Computed values

orthorhombic MoW₂S₈O (Cmmm)
functional: DFT-PBEsol
average volume per atom: 26.1 Å³/atom

orthorhombic In₃AsSb₂ (Imm2)
functional: DFT-PBE
average volume per atom: 34.4 Å³/atom

Hg2ZnTeS2 (Imm2)
functional: DFT-r2SCAN
average volume per atom: 26.6 Å³/atom

GeC7 (P-43m)
functional: DFT-r2SCAN
average volume per atom: 7.1 Å³/atom

trigonal Rh₂Ru (P3̄m1)
functional: PET-OMat-S (machine-learned potential)
average volume per atom: 14.0 Å³/atom

hexagonal CuNb (P6₃/mmc)
functional: DFT-PBEsol
average volume per atom: 15.9 Å³/atom

CuAu-ordered Ga₂AsP (P4̄m2)
functional: rSCAN
average volume per atom: 21.7 Å³/atom

cubic Co (Fm3̄m)
functional: DFT-PBE
average volume per atom: 11.0 Å³/atom
experiment: volume = 11.17 Å³/atom (diffraction)